Calculated properties

| Crystal | Space group | Case | Theory | Remark | Result | measured |
|---|---|---|---|---|---|---|
| Li$_4$CeSi$_2$ | R$\bar{3}$m | temperature: 300 | a constant relaxation time in r2SCAN with spin-orbit coupling | - | Seebeck coefficient S at 300 K and zero doping 413 μV/K | - |
| CaOs$_2$P$_2$ | I4/mmm | - | DFT (r2SCAN) | - | ΔH$_f$ -0.74 eV atom⁻¹ | - |
| NaZnBi | P4/nmm | - | r2SCAN+rVV10, for the best-conducting or the mean polarisation | above a zero of ε1 at 0.47 eV that is too damped to count | lowest plasmon energy for the most conductive or the average polarisation 12.31 eV | - |
| BiMoSbO$_6$ | Pca2$_1$ | - | DFT (r2SCAN) | - | largest e$_{33}$ over all crystal orientations 3.77 C/m²; d$_{33}$,max 68.7 pC/N; maximum piezoelectric voltage constant g$_{33}$ 146.3 mV m/N; largest shear component of the piezoelectric tensor d$_{ij}$ 108.2 pC/N; d$_h$ 65.3 pC/N; maximum thickness-extensional electromechanical coupling k_t² 51.3 % | - |
| trigonal Li$_2$ZrF$_6$ | - | temperature: 300 | self-consistent phonons (a learned potential corrected by r2SCAN, on DFT's structure as the potential relaxed it when warm) | - | static frequency of the softest supercell mode at 300 K from SCPH with an r2SCAN-corrected MLIP 77 cm^-1; lowest static phonon frequency among unit-cell-doubling modes at 300 K from SCPH using an r²SCAN-corrected interatomic potential 79 cm^-1; lowest static optical phonon frequency at Γ (SCPH, r²SCAN-corrected potential, 300 K) 162 cm^-1; lowest optical ω$_{static}$(Γ), if polar (SCPH, 300 K, r2SCAN-corrected MLP) 162 cm^-1; vibrational anharmonicity σ at 300 K calculated by SCPH with an r2SCAN-corrected machine-learning force field 0.27; SCPH volume V at T = 300 K with an interatomic potential corrected to the r2SCAN level 11.24 Å3/atom | volume 11.12 Å³/atom (diffraction) |
| MoH$_2$ | P6$_3$mc | - | DFT (r2SCAN) | - | mass per unit volume 7.83 g/cc; cohesive energy of the solid 3.37 eV atom⁻¹; N(E$_F$) 0.271 per eV per atom | - |
| MgPd$_2$Be | P4/mmm | - | DFT (r2SCAN) | - | net spin moment 0.00 μB per atom | - |
| Ba$_2$ZnF$_6$ | Fm$\bar{3}$m | - | hybrid DFT (HSE06) | - | net spin moment 0.00 μB per atom | - |
| TaO$_2$I | Cmcm | - | r2SCAN, of the electrons alone, at long wavelengths | - | refractive index 2.424; birefringence 0.281 | - |
| Ge$_3$As$_2$Te$_3$ | R3m | - | DFT (r2SCAN) | - | mass per unit volume 5.82 g/cc; signed distance to the hull of all other phases (positive above) 68 meV per atom; cohesive energy of the solid 3.01 eV atom⁻¹; N(E$_F$) 0.04 per eV per atom | - |
| LiMg2In | P4/mmm | - | DFT (r2SCAN) | - | ΔH$_f$ -0.18 eV atom⁻¹ | - |
| LiPbCl$_3$ | R3c | - | r2SCAN+rVV10 | - | mass per unit volume 4.50 g/cc; signed distance to the hull of all other phases (positive above) 36 meV per atom; cohesive energy of the solid 3.42 eV atom⁻¹ | - |
| CaSc$_2$CuC$_4$ | Immm | - | DFT (PBE) | - | mass per unit volume 3.97 g/cc; signed distance to the hull of all other phases (positive above) 154 meV per atom; cohesive energy of the solid 5.77 eV atom⁻¹; N(E$_F$) 0.41 per eV per atom | - |
| ScNb$_3$O$_6$ | P6$_3$22 | - | DFT (r2SCAN) | - | mass per unit volume 5.87 g/cc; signed distance to the hull of all other phases (positive above) -42 meV per atom; cohesive energy of the solid 6.98 eV atom⁻¹ | - |
| ThPd$_2$H | I4/mmm | - | r2SCAN+rVV10 | - | net spin moment 0.00 μB per atom | - |
| BaPtS$_2$ | Cmcm | - | hybrid DFT (HSE06) | - | theoretical minimum direct band gap 0.90 eV; theoretical band gap with SOC 0.92 eV | - |
| KNa$_2$B$_3$O$_6$ | C2 | - | DFT (r2SCAN) | without LO-TO splitting | highest phonon wavenumber at q = 0 (without LO–TO splitting) 1576 cm^-1 | - |
| Mg7Ge4 | P-43m | - | DFT (r2SCAN) | - | mass per unit volume 3.00 g/cc; signed distance to the hull of all other phases (positive above) 157 meV per atom; cohesive energy of the solid 2.68 eV atom⁻¹; N(E$_F$) 0.57 per eV per atom | - |
| Ba2BiAs2 | Immm | - | r2SCAN+rVV10 | - | main component V$_{zz}$ of the bismuth EFG tensor -127.31 10²¹ V/m²; field-gradient asymmetry (V$_{xx}$ − V$_{yy}$)/V$_{zz}$ at the Bi nucleus 0.04; highest nuclear quadrupole resonance frequency of ²⁰⁹Bi 216.5 MHz | - |
| HgReO$_4$ | R$\bar{3}$ | - | r2SCAN+rVV10 | - | net spin moment 0.00 μB per atom | - |
| ordered Ga$_{0.5}$Al$_{0.5}$Cl$_2$ | I4$_1$/a | - | DFT (LDA) | - | TDDFT absorption depth at 30.4 nm 161.8 nm; TDDFT absorption depth at 58.4 nm 13.7 nm; reflectance at a wavelength of 30.4 nm from time-dependent density functional theory 0.23 %; reflectance at a wavelength of 58.4 nm from time-dependent density functional theory 7.0 %; 1/e absorption depth at 30.4 nm normalised to that at 58.4 nm 11.8 | - |
| MoSe$_2$ | R3m | - | HSE06+D3 | - | average volume per atom 18.8 Å3/atom | - |
| K$_2$ReH$_9$ | P$\bar{6}$2m | - | r2SCAN, of the electrons alone, at long wavelengths | - | refractive index 1.640; birefringence 0.003 | - |
| La$_2$Cu | I4/mcm | - | DFT (r2SCAN) | the magnetic order is undecided | net spin moment 0.16 μB per atom | - |
| TaMoS4 | Pm | - | r2SCAN+rVV10 | - | net spin moment 0.00 μB per atom | - |
| Be(OH)F | P2$_1$2$_1$2$_1$ | - | r2SCAN+rVV10 | - | mass per unit volume 2.25 g/cc; signed distance to the hull of all other phases (positive above) 27 meV per atom; cohesive energy of the solid 4.97 eV atom⁻¹ | - |
| Zn$_2$P$_2$S$_6$ | P$\bar{1}$ | no spin | r2SCAN+rVV10 | - | average volume per atom 21.3 Å3/atom | - |
| epsilon-Cd(IO$_3$)$_2$ | - | - | DFT (r2SCAN) | - | mass per unit volume 5.63 g/cc; signed distance to the hull of all other phases (positive above) -85 meV per atom; cohesive energy of the solid 2.88 eV atom⁻¹ | Cd(IO3)2 (phase not stated): density 6.48 g/cm³ (298 K) |
| cubic perovskite TlCaF$_3$ | - | - | DFT (r2SCAN) | without LO-TO splitting | highest phonon wavenumber at q = 0 (without LO–TO splitting) 424 cm^-1 | - |
| Li2CaMg2Cd5 | P4/mmm | - | r2SCAN, from the optical spectrum | - | ħω_p (Drude) 6.53 eV | - |
| GeNbS$_4$ | Amm2 | - | DFT (r2SCAN) | only rough, in a semimetal | middle principal plasma frequency normalised by the highest 0.46 | - |
| BaGeP$_2$ | I$\bar{4}$2d | - | DFT (r2SCAN) | - | mass per unit volume 4.34 g/cc; signed distance to the hull of all other phases (positive above) 59 meV per atom; cohesive energy of the solid 3.88 eV atom⁻¹ | - |